DFT results

* alpha-aluminum fluoride, ε$_{biax}$ = +3% in the (0001) plane: PET-OMat-S (machine-learned potential) (remark: doubtful) strain energy per atom 2.457 meV per atom, average in-plane stress (σ$_{xx}$ + σ$_{yy}$)/2 (tensile > 0) 1.941 GPa
* Ba$_{2}$ZrSnO$_{6}$ [P4/mmm]: GW (G₀W₀@PBEsol) calculated bandgap energy 4.65 eV; vs lab value: BaZr0.5Sn0.5O3 (alloy, Pm-3m): band gap = 4.2 eV (UV-vis diffuse reflectance at room temperature)
* Co$_{3}$NiSi$_{8}$ [Pmmm]: GFN1-xTB (tight binding) atomic volume 13.9 A^3/atom
* ordered InP$_{0.5}$As$_{0.5}$ [P$\bar{4}$m2]: revPBE (remark: without LO-TO splitting) maximum zone-center phonon frequency (no LO-TO splitting) 275 cm⁻¹
* Ti$_{2}$Nb$_{2}$CN$_{3}$ [Pmmm]: optB88-vdW (remark: doubtful: it includes the strain energy of another functional's geometry) ΔE$_{f}$ -1.46 eV per atom
* bismuth scandate [P4mm]: HSE06 calculated minimum vertical band gap 3.579 eV
* α-calcium fluoride, ε$_{biax}$ = +2% in the (001) plane: PBE mass density 3.000 g/cm^3, average nearest-neighbour interatomic distance 2.413 Å, d$_{min}$(F–first shell) 2.413 Å, maximum first-shell F–neighbour separation r$_{max}$ 2.413 Å, strain perpendicular to the (001) plane -0.997 %; vs lab value: unstrained CaF2 (fluorite, Fm-3m): density = 3.13 g/cm³
* Nb$_{6}$AlSiC$_{4}$ [P$\bar{6}$m2], strained +4.5% in shear between [11$\bar{2}$0] and [1$\bar{1}$00]: PBEsol mean density of states in a window of roughly ±0.4 eV centred on E$_{F}$ 0.369 states/eV per atom, strain energy per atom 10.41 meV per atom, shear component of the stress tensor 5.626 GPa
* TaNbVN3 [P-6], +3% biaxial strain in the (11-20) plane: PET-OMat-S (machine-learned potential) atomic volume 11.3 A^3/atom
* Sr$_{2}$TiSnO$_{6}$ [P4/mmm]: vdW-DF-C09 calculated bandgap energy 1.93 eV
* Pb$_{2}$HfSnO$_{6}$ [I4mm], in the unit cell of Pb$_{2}$TiSnO$_{6}$: PBEsol average nearest-neighbour interatomic distance 2.099 Å, ⟨d⟩ from the Hf site to its 6 NNs 2.026 Å
* LaNi$_{7}$In$_{6}$ [Ibam]: PBE atomic volume 17.1 A^3/atom
* manganese selenide [I$\bar{4}$m2], -3.6% biaxial strain parallel to (110), zero out-of-plane strain: SevenNet-0 (machine-learned potential) (remark: doubtful) maximum zone-centre vibrational frequency of the computational cell 230.6 cm⁻¹, strain energy per atom 24.95 meV per atom, average in-plane stress (σ$_{xx}$ + σ$_{yy}$)/2 (tensile > 0) -4.328 GPa
* NaCl-type cerium monoxide, ε$_{biax}$ = -1.5% in the (111) plane: PBEsol atomic volume 14.6 A^3/atom
* cadmium selenide [P3$_{2}$21]: LDA atomic volume 22.7 A^3/atom; vs lab value: CdSe (P63mc): volume = 28.05 Å³/atom (diffraction)
* FeCoPt [I4mm], in the unit cell of FeCoNi: PBEsol c-axis Drude plasma frequency 5.827 eV, ρ × λ (directional average) 4.451 10⁻¹⁶ Ω m², product of resistivity and electron mean free path in the ab plane 3.946 10⁻¹⁶ Ω m², ρ$_{0}$ × λ (∥ c) 5.982 10⁻¹⁶ Ω m²